Calculated properties

- NbSe2 (P42/mnm, no. 136): rSCAN electronic density of states near the Fermi level (within about 0.2 eV) 0.549 states/eV per atom
- GaAgSe2 (Pmn21, no. 31): DFT-PBEsol crystal density 5.654 g cm⁻³, average nearest-neighbor distance ⟨d_NN⟩ 2.418 angstrom [experiment: GaAgSe2 (chalcopyrite, I-42d): density = 5.84 g/cm³ (X-ray)]
- C10H6S2 (P-1, no. 2): rVV10 CBM effective mass 1.49 m0
- BiIn (P4/mmm, no. 123), at 4 GPa: TASK computed energy gap 0.00 eV
- delafossite InCuO2 (R-3m, no. 166): DFT-r2SCAN cell volume per atom 13.7 Å³ per atom [experiment: volume = 13.60 Å³/atom (diffraction)]
- Nb3Ru5Ir4 (Pmmm): MACE-MPA-0 (machine-learned potential) shear modulus (VRH average) 156.8 GPa, polycrystalline Young's modulus (Hill) 402.4 GPa, Poisson's ratio (Voigt–Reuss–Hill average) 0.283, aggregate compressional wave velocity V_P 6.045 km s⁻¹, polycrystalline shear wave velocity 3.325 km s⁻¹, Debye temperature derived from elastic moduli 445.9 K
- Pd12Mn3Zr (P4/mmm, no. 123): DFT-r2SCAN crystal density 10.46 g cm⁻³, average nearest-neighbor distance ⟨d_NN⟩ 2.763 angstrom, lattice parameter a 3.940 angstrom, c 15.68 angstrom, avg. NN distance at the Zr site (12 neighbors) 2.804 angstrom
- PbGeP2 (I-42d, no. 122): optB88-vdW formation energy 0.11 eV per atom
- Ir3Pt2Al5 (P4/mmm), +1% biaxial strain in the (001) plane: DFT-r2SCAN lattice strain Δd/d_0 of the (001) planes -1.570 %
- IrAl8 (I4/mmm), -1.5% biaxial strain in the (110) plane: PET-OMAD-S (machine-learned potential) cell volume per atom 15.0 Å³ per atom
- AlCoMn (I4mm, no. 107): LDA (VWN) electronic density of states near the Fermi level (within about 0.2 eV) 1.130 states/eV per atom, Fermi velocity averaged over the Fermi surface 1.952 10⁵ m/s, DOS spin polarization near E_F 36.93 %, largest on-site spin moment 1.712 μ_B
- MnCs2F6 (P-3m1, no. 164), +2% biaxial strain in the (0001) plane: PET-OMat-S (machine-learned potential) cell volume per atom 19.9 Å³ per atom
- Sn (Cmcm), +3% biaxial strain in the (001) plane: DFT-HSE06 cell volume per atom 39.5 Å³ per atom [experiment: unstrained Sn (I41/amd): volume = 27.05 Å³/atom (diffraction)]
- Ru2V3 (P4/mmm, no. 123), +1% biaxial strain in the (110) plane: DFT-r2SCAN electronic density of states near the Fermi level (within about 0.2 eV) 1.088 states/eV per atom, mean in-plane stress σ_∥ (positive = tensile) 3.838 GPa
- BiPb2I (R-3m, no. 166): MACE-MPA-0 (machine-learned potential) formation energy -0.27 eV per atom
- HgPb3S2Se2 (R3m, no. 160): GW (G0W0 from r2SCAN) computed direct band gap 1.510 eV